Simulation summary

TiCo in P4/mmm, no. 123, at 9 GPa by GGA-PBE => magnetic moment 0.36 μB per atom
maricite NaMnPO4, -0.5% biaxial strain in the (100) plane by GGA-PBEsol (remark: not the ground state) => magnetic moment 0.71 μB per atom
Ni6GaAl in P4/mmm, +3% biaxial strain in the (001) plane by GGA-PBE => magnetic moment 0.11 μB per atom
Fe3CoPt3Ni5 in Pmmm, no. 47 by r²SCAN => magnetic moment 1.38 μB per atom
SmPd2Zn2 in I4/mmm, no. 139 by GGA-PBE => magnetic moment 1.21 μB per atom
Fe6GeSi in P4/mmm, no. 123, +2% biaxial strain in the (001) plane by PW91 => magnetic moment 1.57 μB per atom
CoAuRuAl in Pmmm, no. 47, at 9 GPa by GGA-PBEsol => magnetic moment 0.57 μB per atom
CoO in P42/mmc, no. 131 by PW91 (remark: doubtful) => magnetic moment 0.21 μB per atom
CuCrO2 in C2/m, on the lattice of PdCrO2 by AM05 => magnetic moment 0.00 μB per atom
Ba2CoBiO6 in I4/mmm, no. 139 by r²SCAN => magnetic moment 0.00 μB per atom
MnNiGaO4 in Imma, no. 74 by PBE+U => magnetic moment 0.86 μB per atom
W2MnO6 in P1, no. 1 by PBE+U => magnetic moment 0.78 μB per atom
Ca2CoReO6 in P21/c, no. 14 by PBE+U => magnetic moment 0.20 μB per atom
CrF2 in P21/c, no. 14 by r²SCAN => magnetic moment 1.33 μB per atom
Sc2FeO3S in P-6m2 by GGA-PBE => magnetic moment 0.55 μB per atom
LuNi5 in P6/mmm, no. 191 by WC => magnetic moment 0.25 μB per atom
TiHf2NbO8 in Cmm2, no. 35 by optB88-vdW => magnetic moment 0.08 μB per atom
BaCaRu2O6 in Imm2, on the lattice of BaSrRu2O6 by r²SCAN => magnetic moment 0.40 μB per atom
FeAg3 in Pmm2, no. 25 by GGA-PBE => magnetic moment 0.74 μB per atom
MnFe2Pt4Ni5 in Pmm2, no. 25, +3% uniaxial strain along [100], other dimensions held by GGA-PBEsol => magnetic moment 1.19 μB per atom
CrSBr in Pmmn, at 6 GPa by rev-vdW-DF2 => magnetic moment 1.00 μB per atom; vs lab value: CrSBr (orthorhombic layered van der Waals, Pmmn) at ambient pressure: saturation moment per atom 0.9167 μB (single crystal, in a saturating field, magnetization)
NbV3O8 in P2/m, +2.4% shear strain between [100] and [010] by GGA-PBEsol => magnetic moment 0.33 μB per atom
Fe2Co3Ag3 in P4mm, no. 99, -0.75% uniaxial strain along [001] by GGA-PBEsol => magnetic moment 1.29 μB per atom
TiPbCSn in P3m1, no. 156 by GGA-PBEsol (remark: doubtful) => magnetic moment 0.18 μB per atom